DFT results

rVV10 predicts that orthorhombic Cu$_3$ZnO$_4$ in Pmm2, #25 has a magnetization M of 0.04 μ_B/atom. In the lab, N (simple cubic, Pa-3) at ambient pressure shows a = 5.67 Å (21 K). In the lab, N2 (solid, Pa-3) at ambient pressure shows a density of 1035 kg/m³ (solid at low temperature). HSE06+D3 predicts that alpha-N in Pa-3 (at 4.5 GPa) has a unit-cell parameter a of 4.916 angstrom, a theoretical density of 1.566 g/cm3, an average nearest-neighbor distance of 1.100 angstrom, a min. N–1NN distance of 1.100 angstrom, a maximum first-shell N–neighbour separation r$_{max}$ of 1.100 angstrom and a ΔV/V$_0$ of -30.32 %. PBE0-1/3 gives rhombohedral MoK$_3$O$_3$F$_3$ in R3, #146 a calculated E$_g$ of 7.15 eV. SCAN+rVV10 predicts that tetragonal GaAlRu$_3$W in I4/mmm, #139 has an average DOS within approximately ±0.4 eV of the Fermi level of 0.505 states/eV per atom. DFT-HSE06 gives Cs2NaLiS2 in P-4m2 a calculated lowest direct band-gap energy E$_{dir}$ of 3.619 eV. DFT-HSE06 gives CaIrCoSi2 in I-4m2 a calculated E$_g$ of 0.00 eV. MACE-MPA-0 (machine-learned potential) predicts that Al6N2PAs3 in P3m1 has a wavenumber of the lowest-lying optical phonon at the Brillouin zone centre (negative if imaginary) of 47.91 cm^-1. DFT-PBEsol predicts that tetragonal Al$_6$AgBa in P4/mmm, #123 has an average DOS within approximately ±0.2 eV of the Fermi level of 0.291 states/eV per atom, a Hill-averaged shear modulus G$_H$ of 34.28 GPa, a VRH-averaged elastic modulus E of 87.38 GPa, a c$_{11}$ of 108.8 GPa, a c$_{12}$ of 24.56 GPa and a c$_{13}$ of 49.36 GPa. When AgF (Fm-3m) is measured, the volume is 14.89 Å³/atom (diffraction). MS-B86bl gives hexagonal AgF in P6$_3$/mmc, #194 a cell volume per atom of 15.0 Å³/atom. PET-OMat-S (machine-learned potential) predicts that trigonal BiSnAu in P3m1, #156 (remark: without LO-TO splitting) has a highest Γ-point phonon frequency of 125 cm^-1. HSEsol gives GaIn4As3Bi2 in R3m (on the lattice of GaIn4As3Sb2) a calculated E$_g$ of 0.00 eV. OFR2 gives V4AuC2S in P-6m2 an average DOS within approximately ±0.2 eV of the Fermi level of 0.688 states/eV per atom.